Computed values

- SnC2N2Se2 (space group P-1), at 3 GPa: r2SCAN+rVV10 lattice parameter a 4.638 angstrom, unit cell dimension b 5.733 angstrom, c-axis lattice parameter 10.00 angstrom, density 4.213 g/cm3, avg. NN distance rNN 1.493 angstrom, minimum first-shell coordination distance d_min of Sn 2.207 angstrom
- C4H21NO6 (space group P2_1/m), 2 GPa: r2SCAN+D3(BJ) (remark: doubtful: two programs disagree under rVV10) lattice parameter a 7.038 angstrom, unit cell dimension b 7.718 angstrom, volume strain εV -9.848 % [measured: C4H21NO6 (P21/m): a = 7.735, b = 8.094, c = 8.698 Å (single crystal, 100 K, single-crystal X-ray diffraction, on the paper's own axes)]